Calculated properties

Within GGA-PBEsol, SiO2 in No. 46 (pressurized to 4 GPa) is found to have a cell parameter a of 9.526 angstrom, a lattice constant b of 8.310 angstrom, a cell length c of 4.845 angstrom, a density of 2.081 g cm⁻³, a mean distance to the closest neighbouring atom of 1.609 angstrom and a distance from oxygen to the closest atom in its first coordination shell of 1.603 angstrom. As measured, SiO2 (amorphous, fused quartz fiber) at ambient pressure has a density of 2.2 g/cm³.
Within GGA-PBEsol, CdZnSSe in P3m1 is found to have a cell parameter a of 4.016 angstrom, a cell length c of 20.19 angstrom, a density of 5.101 g cm⁻³ and a mean distance to the closest neighbouring atom of 2.449 angstrom.
LaPtMnGe2 in No. 129 was studied in GGA-PBE, where its cell parameter a equals 4.468 angstrom and its cell length c equals 9.740 angstrom.
Ce2Pt2CdPb in No. 8 (+3% isotropic strain within the (001) plane) was studied in GGA-PBE, where its cell parameter a equals 12.68 angstrom, its lattice constant b equals 4.670 angstrom, its cell length c equals 5.283 angstrom, its density equals 10.65 g cm⁻³, its mean distance to the closest neighbouring atom equals 2.844 angstrom and its distance from cerium to the closest atom in its first coordination shell equals 2.779 angstrom.
Within r²SCAN, ZrO2 in No. 29 (-1% isotropic strain within the (001) plane) is found to have a cell parameter a of 5.232 angstrom, a lattice constant b of 5.025 angstrom, a cell length c of 5.134 angstrom, a density of 6.064 g cm⁻³, a mean distance to the closest neighbouring atom of 2.063 angstrom and a distance from oxygen to the closest atom in its first coordination shell of 2.032 angstrom. As measured, ZrO2 (Pca21) has a = 5.26, b = 5.068, c = 5.077 Å (diffraction, on the paper's own axes). As measured, unstrained ZrO2 (baddeleyite, P21/c) has a density of 5.7 g/cm³ (specific gravity).
CuZnS2 in No. 26 (-1.5% [100] uniaxial strain) was studied in GGA-PBE, where its cell parameter a equals 3.671 angstrom, its lattice constant b equals 6.557 angstrom, its cell length c equals 6.282 angstrom, its density equals 4.239 g cm⁻³, its mean distance to the closest neighbouring atom equals 2.287 angstrom and its distance from sulfur to the closest atom in its first coordination shell equals 2.272 angstrom.
Within GGA-PBEsol, In3GaP4 in R3m is found to have a cell parameter a of 4.080 angstrom, a cell length c of 40.07 angstrom, a density of 4.642 g cm⁻³, a mean distance to the closest neighbouring atom of 2.470 angstrom, a distance from phosphorus to the closest atom in its first coordination shell of 2.353 angstrom and a longest P–neighbour distance in the first coordination sphere of 2.550 angstrom.
Within r²SCAN, C14 HfAl2 (+1% isotropic strain within the (0001) plane) is found to have a cell parameter a of 5.274 angstrom, a cell length c of 8.608 angstrom, a density of 7.446 g cm⁻³, a mean distance to the closest neighbouring atom of 2.754 angstrom, a distance from hafnium to the closest atom in its first coordination shell of 3.082 angstrom and a longest Hf–neighbour distance in the first coordination sphere of 3.243 angstrom. When unstrained HfAl2 (P63/mmc) is measured, a = 5.241, c = 8.674 Å (powder X-ray diffraction) and the density is 7.532 g/cm³ (X-ray).
Within GGA-PBE, IrCoSi2 in P21 (+2.4% uniaxial strain along [001]) is found to have a cell parameter a of 4.561 angstrom, a lattice constant b of 4.595 angstrom, a cell length c of 4.736 angstrom, a density of 10.28 g cm⁻³, a mean distance to the closest neighbouring atom of 2.379 angstrom and a distance from silicon to the closest atom in its first coordination shell of 2.353 angstrom.
Within GGA-PBEsol, Pt5InP in No. 123 (+1.5% isotropic strain within the (001) plane) is found to have a cell parameter a of 4.010 angstrom, a cell length c of 6.882 angstrom, a density of 16.83 g cm⁻³, a mean distance to the closest neighbouring atom of 2.560 angstrom, a distance from indium to the closest atom in its first coordination shell of 2.835 angstrom and a longest In–neighbour distance in the first coordination sphere of 2.855 angstrom. Experiment gives unstrained Pt5InP (P4/mmm) a = 3.95, c = 6.981 Å (powder, Rietveld refinement).
Within PBE+U, Cs2Co3HfF12 in No. 166 is found to have a cell parameter a of 7.511 angstrom and a cell length c of 19.54 angstrom.
cubic double perovskite Sr2CrReO6 was studied in GGA-PBEsol (remark: doubtful), where its cell parameter a equals 7.728 angstrom, its density equals 7.333 g cm⁻³ and its mean distance to the closest neighbouring atom equals 2.078 angstrom. Experiment gives it a = 7.815 Å (powder, X-ray diffraction).
Within GGA-PBE, LiRhF6 in No. 148 is found to have a cell parameter a of 5.196 angstrom, a cell length c of 13.61 angstrom, a density of 3.504 g cm⁻³ and a mean distance to the closest neighbouring atom of 1.909 angstrom. In the lab, it shows a = 5.02, c = 13.559 Å (299 K, synchrotron powder XRD).
In5P4As in R3m (-1.5% biaxial strain in the (0001) plane) was studied in GGA-PBE, where its cell parameter a equals 4.182 angstrom, its cell length c equals 52.44 angstrom, its density equals 4.848 g cm⁻³, its mean distance to the closest neighbouring atom equals 2.574 angstrom, its distance from indium to the closest atom in its first coordination shell equals 2.568 angstrom and its longest In–neighbour distance in the first coordination sphere equals 2.665 angstrom.
Within r²SCAN, TaNb5N6 in No. 44 (-3% [001] uniaxial strain) is found to have a cell parameter a of 2.981 angstrom, a lattice constant b of 17.33 angstrom, a cell length c of 4.958 angstrom, a density of 9.460 g cm⁻³, a mean distance to the closest neighbouring atom of 2.199 angstrom and a distance from tantalum to the closest atom in its first coordination shell of 2.189 angstrom.
LiNiOS in No. 160 (pressurized to 16 GPa) was studied in GGA-PBEsol, where its cell parameter a equals 2.936 angstrom, its cell length c equals 15.37 angstrom, its density equals 4.937 g cm⁻³, its mean distance to the closest neighbouring atom equals 1.990 angstrom, its distance from nickel to the closest atom in its first coordination shell equals 2.020 angstrom and its longest Ni–neighbour distance in the first coordination sphere equals 2.146 angstrom.
Within PBE+U, Cu3CrF6 in No. 139 is found to have a cell parameter a of 5.633 angstrom and a cell length c of 8.297 angstrom.
Ni3Cu3Sn2 in No. 38 (+2.4% isotropic strain within the (100) plane) was studied in GGA-PBE, where its cell parameter a equals 4.219 angstrom, its lattice constant b equals 5.580 angstrom, its cell length c equals 9.584 angstrom, its density equals 8.894 g cm⁻³, its mean distance to the closest neighbouring atom equals 2.594 angstrom and its distance from nickel to the closest atom in its first coordination shell equals 2.590 angstrom.
Within GGA-PBEsol, BaGa2H2 in P-3m1 is found to have a cell parameter a of 4.483 angstrom, a cell length c of 4.776 angstrom and a density of 5.568 g cm⁻³. In experiments on BaGa2H2 (P-3m1), a = 4.529, c = 4.899 Å.
Within GGA-PBEsol, Mg2Zn2STe3 in Pm (-0.8% biaxial strain in the (001) plane) is found to have a cell parameter a of 7.303 angstrom, a lattice constant b of 4.238 angstrom, a cell length c of 7.537 angstrom, a density of 4.463 g cm⁻³, a mean distance to the closest neighbouring atom of 2.541 angstrom and a distance from magnesium to the closest atom in its first coordination shell of 2.493 angstrom.
Within GGA-PBEsol, Ge5Si in No. 44 (+1% isotropic strain within the (001) plane) is found to have a cell parameter a of 4.036 angstrom, a lattice constant b of 12.09 angstrom, a cell length c of 5.587 angstrom, a density of 4.767 g cm⁻³, a mean distance to the closest neighbouring atom of 2.434 angstrom and a distance from germanium to the closest atom in its first coordination shell of 2.416 angstrom.
Within GGA-PBE, CoNi3Si8 in No. 47 (-2% isotropic strain within the (001) plane) is found to have a cell parameter a of 3.752 angstrom, a lattice constant b of 5.293 angstrom, a cell length c of 7.782 angstrom, a density of 4.940 g cm⁻³, a mean distance to the closest neighbouring atom of 2.309 angstrom and a distance from silicon to the closest atom in its first coordination shell of 2.302 angstrom.
Within GGA-PBEsol, Cs2RbI3 in No. 139 (+3% [001] uniaxial strain) is found to have a cell parameter a of 5.324 angstrom, a cell length c of 23.26 angstrom, a density of 3.687 g cm⁻³, a mean distance to the closest neighbouring atom of 3.765 angstrom, a distance from rubidium to the closest atom in its first coordination shell of 3.764 angstrom and a longest Rb–neighbour distance in the first coordination sphere of 3.792 angstrom.
Within PBE+D3(BJ), Zn3In2S6 in No. 156 (+1.2% isotropic strain within the (0001) plane) is found to have a cell parameter a of 3.910 angstrom, a cell length c of 17.97 angstrom, a density of 4.315 g cm⁻³, a mean distance to the closest neighbouring atom of 2.385 angstrom, a distance from indium to the closest atom in its first coordination shell of 2.461 angstrom and a longest In–neighbour distance in the first coordination sphere of 2.679 angstrom. Experimentally, unstrained Zn3In2S6 (P3m1) has a = 3.87, c = 18.9 Å (diffraction). Experimentally, unstrained Zn3In2S6 (hexagonal) has a density of 4.23 g/cm³.